## LuReNiAl in F-43m, +3.6% (001) biaxial strain
DFT-PBEsol results
volume: 15.9 Å³/atom

## 4H-SiC, -1.6% (11-20) biaxial strain
GFN1-xTB (tight binding) results
volume: 11.0 Å³/atom
measured: unstrained SiC (R3m): volume = 10.34 Å³/atom (diffraction)

## ZnCdNi$_{4}$O$_{8}$ in F-43m, spin-restricted
DFT-PBEsol results
volume: 10.2 Å³/atom

## Mo3 Re1 S8 in Imm2, [100] axis strained uniaxially by -0.75%
PBE+D3(BJ) results
volume: 17.1 Å³/atom

## rock salt LaS
DFT-PBE results
volume: 25.4 Å³/atom
measured: volume = 25.08 Å³/atom (diffraction)

## Pt$_{2}$Ge in P6$_{3}$/mmc
MACE-MPA-0 (machine-learned potential) results
remark: doubtful: it relaxed to a cell whose proportions differ from the given one's by over 8%
volume: 15.7 Å³/atom

## Pb$_{2}$TiSnO$_{6}$ in Fm-3m, uniaxial [001] strain of +2%
CHGNet 0.3.0 (machine-learned potential) results
volume: 13.4 Å³/atom

## Ta$_{2}$GeTe in Imm2, -1.5% (010) biaxial strain
DFT-PBE results
volume: 19.5 Å³/atom